tetragonal Pd4Sb4TiZr2 (I-42m, #121) by PBEsol+DMFT => calculated band gap 0.5 eV
tetragonal As2In5PSb2 (I-4m2, #119), (100) slab, film 4.4 angstroms in thickness by LDA (remark: doubtful: it includes the strain energy of another functional's geometry) => surface energy 0.5 J/m2
triclinic CuLi5O4 (P-1, #2), (100) slab, film 13.2 angstroms in thickness by SevenNet-0 (machine-learned potential) => surface energy 0.5 J/m2
tetragonal NTaW (P4/nmm, #129), Zr_Ta, substituted fraction x = 1/8 by r2SCAN+SOC => substitution energy -1.3 eV
KMg2Cd2As3 (R-3m) by HISS => calculated band gap 1.1 eV
Sr2CuO3 (Immm) by MACE-MPA-0 (machine-learned potential) => volume 15 Å³/atom; vs observed: volume 14.54 Å³/atom (diffraction)
hexagonal Ga3PtZr2 (P63/mmc, #194), V_Zr^{0}, simulation box of 36 atoms by r²SCAN => mean outward shift of the defect site's first shell of neighbours -0.013 Å, largest shift of a host atom 0.205 Å
trigonal Hf2N (dihafnium nitride) (P-3m1, #164), (10-10) slab, film 13.9 angstroms in thickness by HSE06 => work function 3.5 eV